First-principles data

With GGA-PBEsol, we obtain for AlCuO6Ti2 (R3, #146) a formation energy from the elements of -2.63 eV atom⁻¹.

With LDA, we obtain for AgCo (Amm2, #38) a magnetization M of 0.85 Bohr magnetons per atom.

With r²SCAN, we obtain for C4Ge3Si (P3m1, #156) a theoretical E_g (direct) of 1.697 eV.

Calculations on NbO6Sr2Ti (P4/mmm, #123) ([110]–[001] shear strain: +6.75%) with GGA-PBE yield a DOS within ~0.2 eV of E_F of 0.183 states/eV per atom.

With GGA-PBE, we obtain for FeCo2Ni (P4/mmm) (+1% biaxial strain in the (100) plane, other dimensions held) a magnetization M of 1.62 Bohr magnetons per atom.

Measurements on LiNbO3 (R3c) find a smallest direct gap of 4.12 eV (optical absorption). With HSE06@PBE, we obtain for ferroelectric lithium metaniobate a theoretical E_g (direct) of 5.495 eV.

With LDA, we obtain for TiSi (titanium monosilicide) (Cmmm, #65) (at a pressure of 2.5 GPa) (remark: without LO-TO splitting) a highest Γ-point phonon frequency of 380 cm-1.

With vdW-DF-cx, we obtain for TaMo3Te8 (P-6m2) (remark: doubtful) a DOS within ~0.4 eV of E_F of 0.267 states/eV per atom.

With SevenNet-l3i5 (machine-learned potential), we obtain for GaInNa2 (F-43m, #216) (remark: without LO-TO splitting) a highest Γ-point phonon frequency of 163 cm-1.

Measurements on AsS3Tl3 (R3m) at ambient pressure find a volume of 26.41 Å³/atom (diffraction). With rSCAN, we obtain for ellisite (AsS3Tl3) (at a pressure of 6 GPa) a volume of 23.3 Å³/atom.

With GGA-PBEsol, we obtain for a sheet of NiBiSbTe4 (remark: doubtful) a formation energy from the elements of -0.06 eV atom⁻¹.

Calculations on SSe2TeZn4 (P3m1, #156) (+2.4% (0001) biaxial strain, out-of-plane dimension fixed) with PBEsol+D3(BJ) yield an orientationally averaged effective hole mass (harmonic average) of 0.264 m_0, a strain-induced change in total energy of 10.82 meV per atom and a ⟨σ_∥⟩ (tension positive) of 3.436 GPa.

Calculations on GeHfO4 (F-43m, #216) with GGA-PBE (remark: without LO-TO splitting) yield a highest Γ-point phonon frequency of 1006 cm-1.

With GGA-PBEsol, we obtain for HfO4Zr (P-4m2, #115) (in the ZrTiO4 lattice) a theoretical E_g (direct) of 4.519 eV.

Calculations on Cs2HfCl6 (caesium hafnium chloride) (Fm-3m, #225) (biaxially strained by +3% in the (110) plane) with GGA-PBEsol (remark: doubtful) yield an orientationally averaged effective hole mass (harmonic average) of 1.971 m_0.

Calculations on MoW (R-3m, #166) with GGA-PBE yield a DOS within ~0.2 eV of E_F of 0.798 states/eV per atom, a mean carrier speed at the Fermi energy of 6.595 10⁵ m/s and an energy relative to the Cmmm phase of 393.3 meV per atom.

Calculations on fluorite-type nickel disilicide with GGA-PBE yield an elastic constant C44 of 69.55 GPa, a polycrystalline Poisson's ratio ν (Hill average) of 0.352, a polycrystalline longitudinal elastic wave velocity v_l of 6.615 km s⁻¹, a transverse sound velocity v_t of the polycrystalline aggregate of 3.163 km s⁻¹ and a Debye temperature Θ_D from the average sound velocity of 445.4 K.

With GGA-PBE, we obtain for AgSb3Zr5 (P63/mcm, #193) (+0.8% uniaxial strain parallel to [11-20]) a lattice constant c of 5.890 angstrom, a density of 7.901 g/cm3, a ⟨d_NN⟩ of 2.917 angstrom, a shortest Sb–neighbor distance in the first coordination shell of 2.969 angstrom, a largest Sb–ligand distance in the first coordination shell of 3.122 angstrom and an avg. transverse strain ε_T of -0.195 %.

With GGA-PBE, we obtain for Al2AsGa2Sb3 (R3m, #160) a volume of 28.5 Å³/atom.

With BLYP, we obtain for PbZn (Pmma, #51) a volume of 28.1 Å³/atom.

With GGA-PBE, we obtain for a two-dimensional (2D) nanosheet of Hf2PtS5Se (+1% in-plane uniaxial strain perpendicular to the shortest lattice vector) (remark: doubtful) an ionisation energy of 5.93 eV.

Calculations on CaO6SrZr2 (I-42m, #121) (+2% uniaxial strain parallel to [001]) with SevenNet-l3i5 (machine-learned potential) yield a volume of 14.1 Å³/atom.

Experiment gives YMnO3 (hexagonal, P63cm) a density of 5.14 g/cm³ (single crystal). With GGA-PBE, we obtain for YMnO3 (R-3c) a density of 5.601 g/cm3, a ⟨d_NN⟩ of 2.040 angstrom, a length of lattice vector a of 5.504 angstrom, a lattice constant c of 13.01 angstrom and an Y-site bond length averaged over the 3 nearest neighbours of 2.227 angstrom.

Calculations on AuBi8Sb (C222, #21) with GGA-PBEsol yield a DOS within ~0.2 eV of E_F of 0.577 states/eV per atom.